First-principles data

| crystal | space group | case | functional | remark | result | expt. |
|---|---|---|---|---|---|---|
| Ti2Ag3 | C2/m | - | PBEsol+DMFT | - | computed band gap 0.00 eV | - |
| Li2MgGeTe4 | I-4 | - | AM05 | doubtful | mean electron effective mass 0.67 electron masses | - |
| MnGa2Al6 | P-62m | - | LDA | doubtful: it includes the strain energy of another functional's geometry | formation energy -0.09 eV per atom | - |
| In2BP3 | I-4m2 | - | PET-OMAD-S (machine-learned potential) | - | lowest optical phonon at the zone centre (negative if imaginary) 53.69 cm⁻¹; mean lattice thermal conductivity at 300 K 13.64 W/(m K); lattice thermal conductivity across the c axis at 300 K 15.78 W/(m K); mean lattice thermal conductivity at 300 K with a single isotope of each element 13.73 W/(m K) | - |
| InGaAl3Sb5 | R3m | - | r²SCAN | doubtful | lattice thermal conductivity along the c axis at 300 K 11.53 W/(m K) | - |
| Sc4InAl3N8 | R3m | - | GGA-PBEsol | - | formation energy -1.44 eV per atom | - |
| Ruddlesden–Popper Cs2CdCl4 | - | - | HSE06 | - | computed smallest direct gap 4.955 eV | - |
| ScNi | Pm-3m | - | HSE06 | - | density of states within about 0.2 eV of the Fermi level 0.481 states/eV per atom; mean Fermi velocity 8.393 10⁵ m/s | - |
| Cu2CdPbS2Te2 | Fmm2 | at 2 GPa | GGA-PBEsol | without LO-TO splitting | highest zone-center phonon frequency 286 cm⁻¹ | - |
| Ba2ZrGeO6 | P4/mmm | - | HSE06 | - | computed smallest direct gap 3.757 eV | - |
| Sr3GeO | Imma | - | GGA-PBEsol | - | volume 25.0 Å³ per atom | Sr3GeO (Pnma): volume 25.73 Å³/atom (diffraction) |
| CaMgCu | P4/nmm | - | AM05 | - | density of states within about 0.2 eV of the Fermi level 0.587 states/eV per atom | - |
| TlCdFCl2 | P21/m | - | rev-vdW-DF2 | - | computed band gap 3.35 eV | - |
| Ni2CuAl3 | Cmmm | - | LDA | without LO-TO splitting | highest zone-center phonon frequency 351 cm⁻¹ | - |
| ordered Ga0.4Al0.6N | I4/mmm | - | PET-OMAD-S (machine-learned potential) | - | volume 8.8 Å³ per atom | - |
| WAs2 | P6422 | - | LDA | - | density of states within about 0.2 eV of the Fermi level 0.476 states/eV per atom | - |
| CaMnSi2O6 | R-3 | - | r²SCAN | without LO-TO splitting | highest zone-center phonon frequency 1084 cm⁻¹ | - |
| BSF | P3m1 | on the lattice of BSeF | LDA | - | computed band gap 3.61 eV | - |
| Li3NbV2Co3Al3 | Imm2 | - | HSE06 | - | formation energy -0.16 eV per atom | - |
| ordered HgBr1.5I0.5 | Cm | - | HSE06+D3 | - | computed band gap 3.09 eV | - |
| Mg2PdGa3 | Pmm2 | - | HSE12+SOC | doubtful: the k-mesh, or the interpolation on it, may be too coarse | density of states within about 0.2 eV of the Fermi level 0.299 states/eV per atom | - |
| Li2PbSnCl6 | R3 | - | LDA | - | hole mass (harmonic mean over directions) 2.604 m_e | - |
| La2AgGa3 | Cm | - | SG4 | - | volume 22.3 Å³ per atom | - |
| ScHgZnAl | F-43m | on the lattice of ScAgZnAl | PBEsol+SOC | - | density of states within about 0.2 eV of the Fermi level 0.278 states/eV per atom; mean Fermi velocity 4.632 10⁵ m/s | - |
| ZnY2GeO6 | R-3 | - | QSGW | - | computed smallest direct gap 7.226 eV | - |
| ilmenite-type MnNiO3 | R-3 | -1% biaxial strain in the (0001) plane | ωB97X | - | largest spin moment on one atom 2.835 μB | unstrained MnNiO3 (R-3): ordered moment 2.2 μB (for Mn, neutron diffraction) |
| Ba3Sc4O9 | R-3 | - | r²SCAN | - | formation energy -3.53 eV per atom | - |
| CdSnSeTe | R3m | on the lattice of CdZnSeTe | LDA | doubtful: a control may not isolate what it is meant to, or may not be quite as described | density of states within about 0.2 eV of the Fermi level 0.545 states/eV per atom; mean Fermi velocity 5.508 10⁵ m/s | - |
| KAg2PO4 | I-42m | - | HSE06 | - | mean electron effective mass 0.43 electron masses | - |
| Ca2IrZn6 | P-3m1 | - | HSE06 | - | computed band gap 0.00 eV | - |
| MnSb2 | Pnnm | - | GGA-PBEsol | - | lattice constant a 5.875 Å; lattice constant b 6.553 Å; lattice constant c 3.127 Å; density 8.233 g/cm³; mean distance to the nearest neighbour 2.568 Å | a = 6.023, b = 6.889, c = 3.324 Å (single crystal, 295 K, single-crystal X-ray diffraction, on the paper's own axes) |
| As4Se3 | R-3m | - | r²SCAN+rVV10 | doubtful: it includes the strain energy of another functional's geometry | formation energy -0.06 eV per atom | - |